HfZrN2 (P-6m2, #187), uniaxial strain ε = -1.6% along [1-100]
functional: PBEsol
average lateral strain: 0.358 %

K6IrCrF12 (R-3m), at 4 GPa
functional: PBE
volumetric strain: -8.166 %

A-La2O3, (0001) biaxial strain, ε = +0.5%
functional: SevenNet-0 (machine-learned potential)
strain energy per atom: 0.510 meV per atom
direction-averaged in-plane stress σip (positive for tension): 0.977 GPa

PdCo3 (R-3m, #166), (0001) biaxial strain, ε = -0.75%
functional: PBE
mean atomic volume: 12 Å^3/atom

AlCu (R-3m, #166)
functional: PBEsol
DOS within ~0.2 eV of EF: 0.327 states/eV per atom

NiPtCd2Al8 (P2/m), +1.5% biaxial strain in the (001) plane
functional: MACE-MPA-0 (machine-learned potential)
mean atomic volume: 19 Å^3/atom

stannite Cu2ZnGeSe4, pressurized to 4 GPa
functional: LDA
mean atomic volume: 20 Å^3/atom
measured: Cu2ZnGeSe4 (I-42m) at ambient pressure: volume = 21.73 Å³/atom (diffraction)

NaAgSe (P4/nmm, #129), (001) biaxial strain, ε = -0.75%
functional: PBE
remark: doubtful: the pseudopotential, basis or grid may have caused an error
lowest zone-centre optic mode frequency (negative when imaginary): 53.34 1/cm